First-principles data

| compound | space group | case | method | result | measured |
|---|---|---|---|---|---|
| CaC2-type BaO$_{2}$ | - | biaxially strained by +2.4% in the (001) plane, cell otherwise fixed | DFT-PBEsol | average nearest-neighbor distance 1.865 Å; maximum first-shell Ba–neighbour separation r$_{max}$ 2.831 Å | - |
| wurtzite AlN | P63mc | -0.75% uniaxial strain along [11-20] | GW (G0W0@PBEsol) | calculated bandgap 5.8 eV | unstrained AlN (2H, P63mc): band gap = 6.2 eV (300 K) |
| ZnAl$_{2}$O$_{4}$ spinel | Fd-3m | - | rigid-ion Morse (force field) | bulk modulus K 227 GPa | bulk modulus = 201.7 GPa (normal spinel, high-pressure powder X-ray diffraction) |
| cubic BeWO$_{4}$ | F-43m | - | DFT-r2SCAN | electron effective mass m* 2.79 m₀ | - |